Computed values

Na₄Mg₃ZnAs₄ (I4̄2m, tetragonal) | DFT-PBEsol | calculated density 3.336 g/cc | average nearest-neighbor distance 2.753 Å | lattice parameter a 6.090 Å | unit cell dimension c 14.22 Å | average bond length from Mg to its 4 closest atoms 2.665 Å | average bond length from Zn to its 4 closest atoms 2.622 Å
rock-salt NaF (Fm3̄m, cubic), at 1.5 gigapascals | revPBE | cell volume per atom 13.3 Å^3/atom [measured: NaF (Fm-3m) at ambient pressure: volume = 12.49 Å³/atom (341 K, diffraction)]
VMoN₂ (Pmm2, orthorhombic) | DFT (r2SCAN) | enthalpy of formation -0.90 eV atom⁻¹
InGaAlP₃ (P3m1, trigonal) | PET-OMAD-S (machine-learned potential) | wavenumber of the lowest-lying optical phonon at the Brillouin zone centre (negative if imaginary) 52.20 cm⁻¹
L12 Pd₃Ti | DFT-PBEsol (remark: without LO-TO splitting) | top zone-centre optical mode 219 cm⁻¹
ordered ZnTe₀.₂₅Se₀.₇₅ (P4̄3m, cubic) | vdW-DF-cx | cell volume per atom 24.8 Å^3/atom
tetragonal LiInO₂ | PET-OMat-S (machine-learned potential) | cell volume per atom 11.4 Å^3/atom
BePbSnSe₃ (P3m1, trigonal) | DFT-PBEsol | enthalpy of formation -0.35 eV atom⁻¹
rock-salt ScSb (Fm-3m) | DFT (r2SCAN) | cell volume per atom 25.4 Å^3/atom [measured: volume = 25.05 Å³/atom (diffraction)]
alpha-Hf, at 3 gigapascals | DFT-PBEsol | average DOS within approximately ±0.2 eV of the Fermi level 0.784 states/eV per atom | mean carrier speed at the Fermi energy 3.524 10⁵ m/s | isotropic shear modulus μ (Hill approximation) 57.21 GPa | Hill-averaged Young's modulus 148.9 GPa | elastic stiffness c11 203.2 GPa | elastic stiffness c12 84.43 GPa [measured: Hf (hcp, P63/mmc) at ambient pressure: shear modulus = 56 GPa, Young's modulus = 138 GPa; Hf (hexagonal, P63/mmc) at ambient pressure: C11 = 181.1 GPa (single crystal, 293 K); Hf (α, hcp, P63/mmc) at ambient pressure: C12 = 77.2 GPa (single crystal, 298 K, adiabatic)]
AlBN₂ (R3m, rhombohedral), +1.6% biaxial strain parallel to (0001) | DFT-PBEsol | polycrystalline transverse sound velocity 6.218 km s⁻¹ | θ_D from the mean sound velocity 1012 K
Zr2InN (P63/mmc) | PET-MAD-S 1.6 (machine-learned potential) | enthalpy of formation -1.24 eV atom⁻¹
fcc Cu, at 1.5 gigapascals | DFT (r2SCAN) | average DOS within approximately ±0.2 eV of the Fermi level 0.285 states/eV per atom | mean carrier speed at the Fermi energy 11.42 10⁵ m/s | Drude plasma energy ħω_p averaged over directions 9.287 eV | bulk resistivity × MFP, directional mean 6.546 10⁻¹⁶ Ω m² [measured: Cu (Fm-3m) at ambient pressure: plasma energy = 9.3 eV (bulk, Drude parameter)]
zinc-blende AlP, at 8 gigapascals | rSCAN | electron effective mass m* 0.31 m_0
B2 YAu | AM05 | average DOS within approximately ±0.2 eV of the Fermi level 0.598 states/eV per atom | mean carrier speed at the Fermi energy 6.167 10⁵ m/s
Cs₃Bi (Fm3̄m, cubic) | hybrid DFT (HSE06) | theoretical VBM–CBM gap 0.93 eV [measured: band gap = 0.55 eV (β)]
Tl₂SiF₆ (Fm3̄m, cubic) | HSE06@PBE | theoretical VBM–CBM gap 6.02 eV
CsSnAs (P6₃mc, hexagonal) | DFT-PBEsol | calculated density 5.174 g/cc | average nearest-neighbor distance 2.994 Å | lattice parameter a 4.205 Å | unit cell dimension c 13.69 Å | avg. NN distance at the Cs site (6 neighbors) 3.693 Å
1T-PdTe₂, at 2 gigapascals | DFT (r2SCAN) | average DOS within approximately ±0.2 eV of the Fermi level 0.464 states/eV per atom | mean carrier speed at the Fermi energy 6.818 10⁵ m/s | Drude plasma energy ħω_p averaged over directions 5.667 eV | ω_p (basal plane) 5.822 eV | free-carrier plasma energy in the c direction 5.342 eV | bulk resistivity × MFP, directional mean 13.29 10⁻¹⁶ Ω m² [measured: PdTe2 (P-3m1) at ambient pressure: plasma energy = 4.5 eV (in the basal plane, 10 K, infrared reflectivity); PdTe2 (P-3m1): plasma energy = 4.5 eV (roughly, in the basal plane, at a low temperature, from the optical conductivity's spectral weight, on a single crystal)]
matlockite-type BaFCl | PET-OMAD-S (machine-learned potential) | cell volume per atom 22.7 Å^3/atom [measured: volume = 23.25 Å³/atom (diffraction)]
ordered Mg₀.₅Cd₀.₅Ag (Fm3̄m, cubic) | PET-OMAD-S (machine-learned potential) | cell volume per atom 17.8 Å^3/atom [measured: volume = 18.29 Å³/atom (diffraction)]
InAlPAs (Pmm2, orthorhombic) | PBEsol on HSE06 bands + spin-orbit coupling | electron mobility averaged over all directions at 300 K 373.1 cm2/V·s | average electron mobility μ_e parallel to the strain plane at 300 K 308.8 cm2/V·s | cross-plane electron mobility (normal to the strained plane, 300 K) 501.9 cm2/V·s | one-third of the trace of the hole mobility tensor at 300 K 278.9 cm2/V·s | mean mobility of holes parallel to the strained plane at 300 K 318.8 cm2/V·s | mobility of holes along the normal to the strained plane at T = 300 K 199.3 cm2/V·s
Li4ICl3 (Pm-3m) | DFT-PBEsol | isotropic shear modulus μ (Hill approximation) 19.19 GPa | Hill-averaged Young's modulus 47.38 GPa | Γ-point frequency of the computational cell's topmost phonon branch 392.2 cm⁻¹ | Poisson's ratio (Voigt–Reuss–Hill average) 0.235 | speed of sound (longitudinal, polycrystalline) 4.411 km s⁻¹ | polycrystalline transverse sound velocity 2.597 km s⁻¹
rutile OsO₂, +1% biaxial strain parallel to (001) | revPBE | average DOS within approximately ±0.2 eV of the Fermi level 0.508 states/eV per atom